formula; space group; case; method; result; observed
Ni3Fe5; Cmm2; at 12 GPa; DFT (PBEsol); "a 3.102 angstrom; unit cell dimension b 3.625 angstrom; cell length c 14.61 angstrom; ρ 9.205 g cm⁻³; mean nearest-neighbour (NN) spacing 2.373 angstrom; average distance from the Ni site to its 8 nearest neighbors 2.378 angstrom"; -
B2 LuAu; Pm3̄m; (111) in-plane biaxial strain of -2%; r2SCAN meta-GGA; "a 3.486 angstrom; ρ 14.60 g cm⁻³; mean nearest-neighbour (NN) spacing 2.991 angstrom; shortest center-to-vertex distance in the Au coordination polyhedron 2.991 angstrom; maximum distance from Au to its first-shell neighbors 3.100 angstrom; ε_zz (z normal to the (111) plane) 2.022 %"; unstrained LuAu (CsCl type, Pm-3m): a = 3.495 Å (298 K)
ordered LaW₀.₅Mo₀.₅N₃; Pmm2; -1.2% [010] uniaxial strain; DFT (PBE); "a 3.898 angstrom; unit cell dimension b 7.696 angstrom; cell length c 4.647 angstrom; ρ 7.642 g cm⁻³; mean nearest-neighbour (NN) spacing 2.017 angstrom; shortest center-to-vertex distance in the N coordination polyhedron 1.774 angstrom"; -
ordered Sn₀.₅Si₀.₅O₂; P2; +1.5% [100] uniaxial strain; DFT (PBEsol); "a 5.825 angstrom; unit cell dimension b 5.230 angstrom; cell length c 8.369 angstrom; ρ 4.160 g cm⁻³; mean nearest-neighbour (NN) spacing 1.720 angstrom; shortest center-to-vertex distance in the Si coordination polyhedron 1.626 angstrom"; -
Mn1 Mo1 N2; P6̄m2; (112̄0) in-plane biaxial strain of +2%; DFT (PBEsol); "a 2.851 angstrom; cell length c 10.71 angstrom; ρ 7.999 g cm⁻³; mean nearest-neighbour (NN) spacing 2.089 angstrom; shortest center-to-vertex distance in the N coordination polyhedron 2.067 angstrom; maximum distance from N to its first-shell neighbors 2.161 angstrom"; -
CuInGeSe4; I-4; -1% biaxial strain in the (001) plane; r2SCAN meta-GGA; "a 5.746 angstrom; cell length c 10.82 angstrom; ρ 5.271 g cm⁻³; mean nearest-neighbour (NN) spacing 2.422 angstrom; shortest center-to-vertex distance in the Se coordination polyhedron 2.387 angstrom; maximum distance from Se to its first-shell neighbors 2.609 angstrom"; -
Pt4Se5Te3; P3m1; -; rev-vdW-DF2; "a 3.900 angstrom; cell length c 20.20 angstrom; ρ 9.720 g cm⁻³; mean nearest-neighbour (NN) spacing 2.608 angstrom"; -
Ba1 Bi1 Cl1 O2; Cmcm; (001) in-plane biaxial strain of -1%; DFT-LDA; "a 5.724 angstrom; unit cell dimension b 12.43 angstrom; cell length c 5.654 angstrom; ρ 6.834 g cm⁻³; mean nearest-neighbour (NN) spacing 2.466 angstrom; shortest center-to-vertex distance in the O coordination polyhedron 2.175 angstrom"; Ba1 Bi1 Cl1 O2 (Cmcm): a = 5.88, b = 12.945, c = 5.677 Å (single crystal, single-crystal X-ray diffraction, on the paper's own axes)
ordered Ta₀.₇₅Nb₀.₂₅C; Pmmm; +0.75% [001] uniaxial strain; DFT (PBE); "a 3.161 angstrom; unit cell dimension b 4.460 angstrom; cell length c 6.389 angstrom; ρ 12.60 g cm⁻³; mean nearest-neighbour (NN) spacing 2.230 angstrom; shortest center-to-vertex distance in the Ta coordination polyhedron 2.230 angstrom"; -
Ga1 In5 Se4 Te2; P3m1; (0001) in-plane biaxial strain of +3.6%; PBE+D3(BJ); "a 4.241 angstrom; cell length c 24.27 angstrom; ρ 5.336 g cm⁻³; mean nearest-neighbour (NN) spacing 2.727 angstrom; shortest center-to-vertex distance in the Ga coordination polyhedron 2.629 angstrom; maximum distance from Ga to its first-shell neighbors 2.648 angstrom"; -
B4 Co3 Fe1 Y2; C222; +1.2% [001] uniaxial strain; DFT (PBEsol); "a 5.009 angstrom; unit cell dimension b 9.148 angstrom; cell length c 5.077 angstrom; ρ 6.477 g cm⁻³; mean nearest-neighbour (NN) spacing 2.154 angstrom; shortest center-to-vertex distance in the B coordination polyhedron 1.969 angstrom"; -
Ba3 Mn1 O5; I4/mcm; -; PBE+U; "a 7.289 angstrom; cell length c 12.02 angstrom"; -
NiO; R-3m; -; DFT (PBEsol); "a 2.923 angstrom; cell length c 7.090 angstrom; ρ 7.093 g cm⁻³; mean nearest-neighbour (NN) spacing 2.060 angstrom; shortest center-to-vertex distance in the Ni coordination polyhedron 2.060 angstrom; maximum distance from Ni to its first-shell neighbors 2.060 angstrom"; a = 4.18 Å (NaCl type, rhombohedrally distorted), density = 6.79 g/cm³ (trigonal, 296 K, X-ray density)
Tm2Fe15Ga2C3; R-3m; -; DFT (PBE); "a 8.616 angstrom; cell length c 12.56 angstrom"; -
Mo1 S4 Sn1; P3m1; -; rev-vdW-DF2; "a 3.472 angstrom; cell length c 11.72 angstrom; ρ 4.652 g cm⁻³; mean nearest-neighbour (NN) spacing 2.502 angstrom"; -
As2 V1 Y1; P4/mmm; (001) in-plane biaxial strain of -3%; DFT (PBEsol); "a 3.747 angstrom; cell length c 5.461 angstrom; ρ 6.275 g cm⁻³; mean nearest-neighbour (NN) spacing 2.649 angstrom; shortest center-to-vertex distance in the Y coordination polyhedron 2.649 angstrom; maximum distance from Y to its first-shell neighbors 2.730 angstrom"; -
ordered Si₁.₅Ge₀.₅C; Cm; -; r2SCAN meta-GGA; "a 12.10 angstrom; unit cell dimension b 3.294 angstrom; cell length c 8.296 angstrom; ρ 3.784 g cm⁻³; mean nearest-neighbour (NN) spacing 1.976 angstrom; angle β between the conventional lattice vectors a and c 106.1 deg"; -
Nb2 Re1 V1; P2/m; +1% [010] uniaxial strain; DFT (PBEsol); "a 2.740 angstrom; unit cell dimension b 4.469 angstrom; cell length c 5.170 angstrom; ρ 11.29 g cm⁻³; mean nearest-neighbour (NN) spacing 2.687 angstrom; shortest center-to-vertex distance in the Re coordination polyhedron 2.691 angstrom"; -
Mn2 O6 Sb1 V1; P1̄; -; PBE+U; "a 6.015 angstrom; unit cell dimension b 6.896 angstrom; cell length c 7.429 angstrom"; -
TiAl; P-6m2; -; DFT (PBEsol); "a 2.845 angstrom; cell length c 4.621 angstrom; ρ 3.838 g cm⁻³; mean nearest-neighbour (NN) spacing 2.835 angstrom; shortest center-to-vertex distance in the Al coordination polyhedron 2.835 angstrom; maximum distance from Al to its first-shell neighbors 2.845 angstrom"; TiAl (P4/mmm): density = 3.91 g/cm³
strontium stannate (SrSnO₃); R3̄; -; DFT (PBEsol); "a 5.613 angstrom; cell length c 16.09 angstrom; ρ 5.771 g cm⁻³; mean nearest-neighbour (NN) spacing 2.142 angstrom; shortest center-to-vertex distance in the Sn coordination polyhedron 2.075 angstrom; maximum distance from Sn to its first-shell neighbors 2.128 angstrom"; SrSnO3 (perovskite, Pnma): density = 6.434 g/cm³ (from unit-cell volume)
As2 Cr1 P2; P2₁/c; -; DFT (PBE); "a 4.910 angstrom; unit cell dimension b 4.958 angstrom; cell length c 7.337 angstrom; angle β between the conventional lattice vectors a and c 98.80 deg"; -
LiCuMnF6; P42nm; -; PBE+U; "a 4.630 angstrom; cell length c 9.556 angstrom"; -
C1 Hf1 N1 Zr1; P2/m; P2/m ordering, 25% unlike pairs; DFT (PBEsol); "a 5.610 angstrom; unit cell dimension b 3.243 angstrom; cell length c 10.76 angstrom; ρ 10.19 g cm⁻³; mean nearest-neighbour (NN) spacing 2.280 angstrom; angle β between the conventional lattice vectors a and c 99.97 deg"; -